Calculations on α-GeSe (Pnma) with rev-vdW-DF2 yield a volume of 23.6 Å³/atom. Measurements on it find a volume of 22.57 Å³/atom (diffraction).
Calculations on Ni12AlP3 (P4/mmm) (-0.8% (100) biaxial strain) with HSE06 yield a volume of 10.3 Å³/atom.
Calculations on MgNi2Ga (Fm-3m) with HSE06 yield an energy of formation of -0.36 eV/atom.
Calculations on VTa8 (I4/mmm) with PET-OMAD-S (machine-learned potential) (remark: without LO-TO splitting) yield a top optical phonon of 185 cm-1.
Calculations on CdAlPTe (R3m) with MVS yield a hole mass (harmonic mean over directions) of 0.375 m_e.
With PET-OMAD-S (machine-learned potential), we obtain for Mg2Sn2HgTe5 (Cm) a shear modulus (Hill average) of 21.69 GPa, a Young's modulus (Hill average) of 56.33 GPa, a Poisson's ratio (Hill average) of 0.299, a longitudinal speed of sound in a polycrystal of 3.371 km/s, a transverse speed of sound in a polycrystal of 1.806 km/s and an elastic Debye temperature of 197.5 K.
Calculations on V5Ge (Cmmm) (+0.75% (100) biaxial strain) with r2SCAN yield a lattice constant a of 4.100 Å, a lattice constant b of 12.41 Å, a lattice constant c of 3.170 Å, a density of 6.739 g/cm³, a mean distance to the nearest neighbour of 2.570 Å and a shortest distance from V to its first shell of neighbours of 2.547 Å.
Calculations on AlGaS2Te (P43) with LDA yield a hole mass (harmonic mean over directions) of 1.563 m_e.
Calculations on MgRhCo2C (P4/mmm) (+1.5% (001) biaxial strain) with PBEsol+SOC yield a density of states within about 0.2 eV of the Fermi level of 0.649 states/eV per atom, a largest spin moment on one atom of 0.530 μB and a largest orbital moment on one atom, in size of 0.006 μB.
Calculations on V6CrRu (Cmmm) with SevenNet-l3i5 (machine-learned potential) yield a bulk modulus of 203 GPa.
Calculations on SrMnNiSi2 (C2) with PBEsol yield a volume of 16.4 Å³/atom.
Calculations on 8H-carborundum (-0.8% (11-20) biaxial strain) with EDIP (force field) yield a volume of 10.3 Å³/atom. In the lab, unstrained SiC (8-layer polytype, P63mc) shows a volume of 10.34 Å³/atom (diffraction).